We ran PET-OMAD-S+D3(BJ) (machine-learned potential) on AlBrI2 (P-1, triclinic) (remark: without LO-TO splitting) and found that its highest optical phonon frequency at Γ is 421 cm⁻¹. We ran DSH on PbLi2GeSe2S2 (Fmm2, orthorhombic) and found that its calculated direct gap E_g,dir is 3.033 eV. We ran DFT-PBEsol on VTa5 (P4/mmm, tetragonal) and found that its cell volume per atom is 17 Å³/atom. We ran PET-OMat-S (machine-learned potential) on zinc-blende BeS (F-43m) (-1% biaxial strain in the (110) plane) and found that its strain energy per atom is 1.904 meV/atom and its half-trace of the in-plane stress tensor (compression negative) is -2.163 GPa. We ran DFT-PBEsol on SnMgSeO6 (P312, trigonal) and found that its formation energy from the elements is -1.4 eV/atom. We ran r2SCAN+SOC on Al3NiTa2 (R-3m, rhombohedral) and found that its density of states within about 0.2 eV of the Fermi energy is 0.494 states/eV per atom. When CdCa2O3 (P-3m1, trigonal) is calculated with GW (G₀W₀@r2SCAN), the calculated direct gap E_g,dir is 4.387 eV. When Y2SiSe (P4/mmm) is calculated with DFT-PBEsol, the formation energy from the elements is -1.4 eV/atom. When SnTi2PbO6 (Amm2, orthorhombic) (+3.6% biaxial strain in the (001) plane, other dimensions held) is calculated with DD-PBE0, the calculated bandgap energy is 2.7 eV. We ran SevenNet-l3i5 (machine-learned potential) on NbWMo (P3m1) and found that its cell volume per atom is 17 Å³/atom. We ran DFT-HSE06 on Ni2Ti (Fd-3m, cubic) and found that its bulk modulus K is 202 GPa. When B19 AuTi martensite (+1.5% biaxial strain in the (001) plane) is calculated with r2SCAN+SOC, the largest atomic spin magnetic moment is 0.904 μB and the largest magnitude of the atomic orbital moment μ_L is 0.004 μB. Measurements on unstrained AuTi (orthorhombic Pmma) find an ordered moment of 0.15 μB (for Ti, neutron diffraction).